First-principles data

formula  space group  system  expt.  theory  remark  theoretical band gap [eV]
Li8HfO6  R-3  +0.8% biaxial strain in the (0001) plane  -  HSE06@PBE  -  7.29
NbSSe  -  free-standing 2D crystal, biaxial in-plane strain ε = +0.75%  -  PBE  -  0.00
B2 HfCo  Pm-3m  -  -  MS2  not the ground state  0.00
Nb2WVO8 (niobium tungsten vanadium oxide)  Pmmm  -  -  LDA (VWN)  -  0.00
Hf2SnSiO8  P-1  (010) biaxial strain, ε = -1%  -  HSE06@PBE  -  4.94
ordered Ti0.5Zr0.5S2  P3m1  under uniaxial strain of -1.5% in the [11-20] direction  -  GW (G₀W₀@PBE)  -  0.86
ordered W0.8Mo0.2N  Cm  at 4 GPa  -  PBE  -  0.00
NbTi3O8 (niobium titanium oxide)  C2/m  (001) biaxial strain, ε = +1.2%  -  GFN1-xTB (tight binding)  -  0.00
Fe3Co2Ni  P4/mmm  +3% uniaxial strain along [001], other dimensions held  -  LDA  -  0.00
TiSO5  Pnma  -  -  PBEsol0  -  4.36
BiScO3 (bismuth scandium oxide)  R3c  -  -  WC  -  3.07
WMoRu6  P-6m2  +1% biaxial strain in the (0001) plane  -  PBE  -  0.00
InGaAl2O6 (indium gallium aluminum oxide)  R3  -  -  HSE06@PBE  -  4.61
Ca2Bi2O5 (calcium bismuth oxide)  P2_1/c  -  -  HSE06@PBE  -  2.96
LaAlO3  P3m1  -  LaAlO3 (amorphous): band gap = 5.6 eV  SCAN  -  2.84
AlB2N3  Cmc2_1  (010) biaxial strain, ε = +0.8%  -  PBE  -  4.40
Th2Sn  I4/mcm  on the lattice of Th2Ge  -  PBEsol  -  0.00
KTiOSe  Pmm2  -1.5% biaxial strain in the (100) plane  -  SCAN  doubtful: the gap is so narrow that the bands may be crossed or inverted  0.11
LiNbO3 (lithium niobium oxide)  Pm-3m  -  LiNbO3 (trigonal, R3c): band gap = 4.0 eV  PBE0  -  3.77
SrO2 (strontium oxide)  I4/mmm  -  -  WC  -  2.82
ordered Ga0.75Al0.25As  P3m1  under uniaxial strain of +3.6% in the [0001] direction  Ga0.75Al0.25As (alloy, F-43m): band gap = 1.81 eV (film, 300 K, direct, reflectivity)  GW (G₀W₀@PBE)  -  1.10
alpha-CsCl  Pm-3m  -  band gap = 8.3 eV  GW (G₀W₀@PBE)  -  7.49
ordered Ge1.5Si1.5N4  Pm  (001) biaxial strain, ε = -0.8%  -  HSE06@PBE  -  4.99
NbMoN2  P-3m1  -3% uniaxial strain along [0001], other dimensions held  -  LDA  -  0.00
ScBiFe2O6  R3  -1.5% biaxial strain in the (0001) plane  -  LDA  -  0.00
Ge2BiSbTe5  P1  P1 order with 33% unlike pairs  -  HSE06  doubtful: the k-points may have missed a band edge, or a crossing of bands  0.40
Ga3Al3AsP5  P1  at 2 GPa  -  HSE06@PBE  -  2.19
ZnTe (zinc telluride)  P6_422  -  ZnTe (sphalerite, F-43m): band gap = 2.25 eV (at Γ)  GW (G₀W₀@PBE)  -  0.66
beta-Sn3N4  -  -  Sn3N4 (γ, spinel, Fd-3m): band gap = 1.55 eV  HSEsol  -  1.31
PbCdSSe  P3m1  +1% uniaxial strain along [11-20], other dimensions held  -  HSE06@PBE  -  1.07
wurtzite ZnS  -  (0001) biaxial strain, ε = -2%  unstrained ZnS (2H, P63mc): band gap = 3.91 eV (2 K, gap at Gamma)  HSE06@PBE  -  3.24
TiIrRu2Si4  Pm  -  -  PBEsol  -  0.00